At the PBEsol level, FeSi (Pm-3m) (+2% biaxial strain in the (111) plane) shows a calculated energy gap of 0.00 eV. Experimentally, unstrained FeSi (phase not stated) has a band gap of 0.05 eV (100 to 170 K, transport gap from intrinsic conductivity, intrinsic conductivity Arrhenius fit).

At the r2SCAN level, orthorhombic Cs₄CuBr₃ (Cmmm, No. 65) shows a formation energy per atom of -1.44 eV/atom.

At the HSE06 level, Sr2Zn3 (Immm) (remark: doubtful: it includes the strain energy of another functional's geometry) shows a formation energy per atom of -0.17 eV/atom.

At the HSE06 level, rhombohedral Hf₂V₃Co (R-3m, No. 166) (uniaxial [11-20] strain of -2%) shows a lowest zone-center optical phonon frequency (negative if imaginary) of 34.97 1/cm.

According to PET-OMAD-S (machine-learned potential), tetragonal LiGaSnS₄ (I-4, No. 82) has an arithmetic mean of the Voigt and Reuss shear moduli of 14.45 GPa, a Young's modulus E in the Hill approximation of 36.35 GPa, a single-crystal elastic constant C11 of 35.99 GPa, a single-crystal elastic constant C12 of 10.69 GPa, a single-crystal elastic constant C13 of 25.93 GPa and a single-crystal elastic constant C33 of 46.58 GPa.

According to HSE06, rhombohedral CoIr₃Sb₄Te₄ (R3, No. 146) ((0001) plane strained biaxially by +2.4%) has a unit-cell edge length a of 9.213 Å, a c-axis lattice parameter of 10.88 Å, a ρ_calc of 10.17 g/cm^3, a nearest-neighbor distance averaged over all atoms of 2.649 Å, a minimum first-shell coordination distance d_min of Te of 2.639 Å and a maximum first-shell Te–neighbour separation r_max of 2.830 Å.

According to LDA+SOC, Fr2NaTlF6 (Fm-3m) has an atomic volume of 17.4 A^3/atom.

At the PBEsol level, ZnSeF (C2) (+0.8% biaxial strain in the (001) plane) shows an elastic strain energy of 0.445 meV/atom and a direction-averaged in-plane stress σip (positive for tension) of 0.421 GPa.

At the N12 level, Sr3FeO (Pm-3m) shows a net magnetic moment μ of 0.39 μ_B/atom.

According to r2SCAN+rVV10, InGaTe2 (P3m1) has a calculated lowest direct bandgap of 0.638 eV.

According to SevenNet-0 (machine-learned potential), monoclinic Cd₆Te₄SSe (Cm, No. 8) has an arithmetic mean of the Voigt and Reuss shear moduli of 10.29 GPa, a Young's modulus E in the Hill approximation of 28.27 GPa, an ω_max(Γ) of the simulation cell of 219.9 1/cm, a ΔE_mix vs. P31m Cd₆S₅Se and P31m Cd₆Te₅Se of 3.413 meV/atom, a VRH Poisson's ratio of 0.373 and a longitudinal sound velocity vl (polycrystalline) of 3.078 km/s.

At the HSE06 level, L10 AgPd (1/1 superlattice) shows a calculated energy gap of 0.00 eV.

According to HSE06, tetragonal Ag₂CdI₄ (I-42m, No. 121) has a calculated lowest direct bandgap of 2.963 eV.

According to Tersoff (force field), Si5C (P3m1) has an atomic volume of 16.3 A^3/atom.

At the HSE06 level, cubic FrBiN₂ (Fd-3m, No. 227) shows a calculated energy gap of 0.00 eV.

At the EAM (force field) level, Ag shows an atomic volume of 17.1 A^3/atom. When it is measured, the volume is 16.87 Å³/atom (diffraction).

At the PET-OMAD-S (machine-learned potential) level, orthorhombic HgPb₃S₂Se₂ (Pmm2, No. 25) shows a formation energy per atom of -0.41 eV/atom.

At the optB88-vdW level, La6MoO12 (R-3) (remark: doubtful) shows a hole eff. mass (directional harmonic avg.) of 3.102 m_0.

According to HISS, rhombohedral CsI₃ (R-3m, No. 166) has a calculated lowest direct bandgap of 3.277 eV. In the lab, CsI3 (Pnma) shows a band gap of 1.79 eV (single crystal).

According to TASK, TlCdFBr2 (P21/m) (remark: doubtful) has a hole eff. mass (directional harmonic avg.) of 1.446 m_0.

According to HSE06, tetragonal AgInSe₂ ((110) plane strained biaxially by +1.5%, remaining dimensions unchanged) has a calculated energy gap of 0.93 eV. Experiment gives unstrained AgInSe2 (chalcopyrite, I-42d) a band gap of 1.24 eV.

At the PBEsol level, trigonal GaSiCN (P3m1, No. 156) (at the lattice parameters of AlSiCN) shows a calculated energy gap of 3.13 eV.

According to PBEsol, orthorhombic LaPtC₂ (Amm2, No. 38) has a lowest zone-center optical phonon frequency (negative if imaginary) of 122.9 1/cm.

According to Stillinger-Weber (force field), rhombohedral Hg₇Se₆Te (R3m, No. 160) (pressure: 1.5 GPa) has an atomic volume of 28.1 A^3/atom.